Calculated properties

chalcopyrite CdSiP2 / DFT-r2SCAN / volume 21 Å3/atom
Cr3Be3C in Fd-3m / DFT-r2SCAN / volume 10 Å3/atom
InOF in Pmmn, #59 / rev-vdW-DF2 / volume 13 Å3/atom; vs experimental value: InOF (Fddd): volume 12.48 Å³/atom (diffraction)
Bi8In3IrTa3SbO28 in P1 / DFT-HSE06 / volume 14 Å3/atom